Calculated properties

| Compound | Symmetry | System | Method | Remark | Result | observed |
|---|---|---|---|---|---|---|
| In₂AlAs₃(100) surface | I4̄m2 | 6.4-Å-thick slab | RPBE+D3 | doubtful: it includes the strain energy of another functional's geometry | specific surface energy 0.72 J m-2 | - |
| AgBP₂S₆ | C2 | - | r2SCAN+rVV10 | - | volume per atom 20.7 Å3/atom | - |
| PbSrNb₂O₆ | Cmmm | P(O) defect (2-fold site), 1 in every 18 substituted | DFT (PBE) | - | mean density of states in a window of roughly ±0.4 eV centred on E_F 0.296 states/eV per atom | - |
| Ba2FeNbO6 | P4/mmm | Cl substituting for O (next to 1 Fe and 1 Nb), 16.7% Cl | WC | not the ground state | mean density of states in a window of roughly ±0.4 eV centred on E_F 0.262 states/eV per atom; spin polarization around the Fermi energy -58.45 %; M_tot per cell 3.535 Bohr magnetons; max. atomic spin moment m_s 3.158 Bohr magnetons | - |
| Cu6AlBi | P-6m2 | - | AM05 | - | mean density of states in a window of roughly ±0.4 eV centred on E_F 0.312 states/eV per atom | - |
| ordered MoS₀.₂₅Se₁.₇₅ | Cm | - | rev-vdW-DF2 | - | volume per atom 20.2 Å3/atom | - |
| zinc-blende silicon carbide | - | - | PBE+D3 | - | theoretical largest energy gap near the Fermi level 1.419 eV; theoretical energy separation between the highest filled and lowest empty states 1.419 eV | band gap 2.2 eV (3C, bulk) |
| ordered Mg₀.₅Cd₀.₅Te(112̄0) surface | P3m1 | 4.6-Å-thick slab | DFT (PBEsol) | - | IP 5.82 eV | - |
| Ti₃Co₂NiSi₂Ge | Pm | - | DFT (PBE) | - | ΔE_f -0.74 eV per atom | - |
| ordered W₀.₅Mo₀.₅O₃ | Amm2 | 2D slab, 3-layer-thick film | rev-vdW-DF2 | doubtful | electron work function 8.13 eV | - |
| Na4BaS2Br2 | P4/mmm | neutral O interstitial, 36-atom cell, from the pure elements | PBE+D3(BJ) | doubtful: it includes the strain energy of another functional's geometry | formation energy -1.05 eV | - |
| wurtzite aluminum nitride | P6₃mc | - | MS2 | - | theoretical minimum direct band gap 4.383 eV | band gap 6.28 eV (hexagonal, 0 K) |
| Ca3Ag3PSb2 | P-6 | - | DFT (PBEsol) | - | lattice parameter a 7.254 Å; unit-cell parameter c 4.376 Å; theoretical density 5.982 g/cm^3; mean nearest-neighbour (NN) spacing 2.816 Å; average bond length from Ag to its 4 closest atoms 2.808 Å | - |
| GaAl4AsSb4 | P1 | (010) surface, 8.7 Å film | DFT (PBE) | - | specific surface energy 0.53 J m-2 | - |
| ordered Sc₀.₅Ga₀.₅N | R3̄m | N(Ga)⁰ defect, 28-site supercell | DFT (PBE) | - | theoretical largest energy gap near the Fermi level 1.138 eV; theoretical energy separation between the highest filled and lowest empty states 1.138 eV | - |
| ordered Mg₀.₅Zn₀.₅O | Cmmm | - | DFT (r2SCAN) | - | lattice parameter a 7.766 Å; length of lattice vector b 7.780 Å; unit-cell parameter c 3.269 Å; theoretical density 4.092 g/cm^3; mean nearest-neighbour (NN) spacing 1.946 Å; min. internuclear distance 1.936 Å | - |
| HfTa₂C₃ | P3̄m1 | - | DFT (PBE) | - | ΔE_f -0.80 eV per atom | - |
| lautite (CuAsS) | Pnma | neutral Cu-on-S antisite, 24-atom cell | DFT (r2SCAN) | - | avg. 1NN radial relaxation around the defect (+ outward, − inward) 0.149 Å; largest atomic shift in the host crystal 0.268 Å | - |
| rhombohedral CsGeCl3 | R3m | (11-20) surface, 3.9 Å film | GLLB-SC | - | theoretical minimum direct band gap 5.485 eV | - |
| ordered Ta₀.₅Nb₁.₅Mo(112̄0) surface | P3̄m1 | 9.1-Å-thick slab | DFT (PBEsol) | doubtful | mean density of states in a window of roughly ±0.2 eV centred on E_F 0.991 states/eV per atom | - |
| WAl₅ | P6₃22 | Al(W)⁰ defect, 36-site supercell | DFT (PBE) | - | mean density of states in a window of roughly ±0.4 eV centred on E_F 0.292 states/eV per atom | - |
| In₃GaAl₂As₆ | Pm | - | revPBE+D3(BJ) | doubtful: it includes the strain energy of another functional's geometry | energy relative to the composition-weighted average of In₂AlAs₃ and Ga₂AlAs₃ in their Pm forms 13.43 meV per atom | - |
| calcite (calcium carbonate) | - | - | DFT (PBE) | - | volume per atom 12.6 Å3/atom | volume 12.27 Å³/atom (diffraction) |
| B1 potassium fluoride | - | - | revTPSS | doubtful: it includes the strain energy of another functional's geometry | ΔE_f -2.68 eV per atom | formation enthalpy -567.3 kJ/mol (298 K) |